When Ni7Li3Cu2 in Pmm2 is calculated with MACE-MPA-0 (machine-learned potential), the V/N is 11.4 Å³ per atom.
When C2Sn5Pb in Pmm2, No. 25 is calculated with PBEsol, the N(E) within ~0.4 eV of EF is 0.373 states/eV per atom.
We ran WC on γ′-AlCu3 and found that its N(E) within ~0.4 eV of EF is 0.302 states/eV per atom.
We ran MS-PBEl on the (10-11) surface of TaNiSi in R-3m (6.6 Å film) and found that its workfunction is 4.61 eV.
We ran rev-vdW-DF2 on a Mo-for-Ti substitution (Mo_Ti) in Pt7Ti in C2/m, No. 12 (1 in 4) and found that its N(E) within ~0.4 eV of EF is 0.930 states/eV per atom.
We ran HSEsol on the (010) surface of Ni5Mn in Cmmm, No. 65 (15.7 Å film) (remark: doubtful) and found that its workfunction is 4.52 eV.
We ran HSE06 on a Pt-for-Ti substitution (Pt_Ti) in karrooite (Ti2MgO5) (1 in 12) and found that its length of lattice vector a is 3.740 Å, its length of lattice vector b is 9.714 Å, its c-axis length is 9.991 Å, its doped-site bond distance d_avg, averaged over the 6 nearest neighbours is 1.996 Å and its relative change in volume per atom is 0.643 %.
When Cu4Pd in I4/m, No. 87 is calculated with PBEsol, the N(E) within ~0.4 eV of EF is 0.334 states/eV per atom.
We ran HSE06 on a (110)-cut slab of ZrMnSrN3 (about 9 Å thick (on the ordered crystal's own axes), with Ba for the outermost Sr) (remark: doubtful) and found that its EA is 1.91 eV.
When a neutral Pt monovacancy (V_Pt) (next to 6 Se) in Pt3Nb2S8Se2 in P-3m1, No. 164 (45-atom cell) is calculated with optB88-vdW (remark: doubtful: the cells may differ in a second way, such as a distortion that only some of them made, so their differences needn't come from the stated change), the N(E) within ~0.4 eV of EF is 0.378 states/eV per atom.
When a neutral Sn monovacancy (V_Sn) in SnAg2Sb in P2_1/m, No. 11 (32-atom cell, from the pure elements) is calculated with OFR2 (remark: doubtful: it includes the strain energy of another functional's geometry), the formation enthalpy is 0.74 eV.
We ran PET-MAD-S 1.6+D3(BJ) (machine-learned potential) on a nanosheet of HgI2 in I4_1/amd, No. 141 (1 layer) and found that its cleaving energy is 0.24 J m-2.
We ran DD-PBE0 on Zr substituting for Ti in Cs2Ag2TiS4 in P42/mcm (1 in 4) and found that its theoretical largest energy gap near the Fermi level is 3.089 eV and its theoretical energy gap between occupied and unoccupied states is 3.089 eV. As measured, undoped Cs2Ag2TiS4 (P42/mcm) has a band gap of 2.44 eV (optical absorption).
When Al3PdCa3Ge2 in P-62m, No. 189 is calculated with PET-OMAD-S (machine-learned potential) (remark: without LO-TO splitting), the highest phonon wavenumber at q = 0 (without LO–TO splitting) is 319 cm^-1.
When a neutral F monovacancy (V_F) (site 1 of 3) in Y2FrF7 in Cmmm, No. 65 (30-atom cell, from the pure elements) is calculated with PBEsol, the formation enthalpy is 6.50 eV.
We ran HSE06 on the (110) surface of Cu2FeSc8 in C2/m, No. 12 (13.4 Å film) (remark: doubtful: it includes the strain energy of another functional's geometry) and found that its specific surface energy is 1.56 J m-2.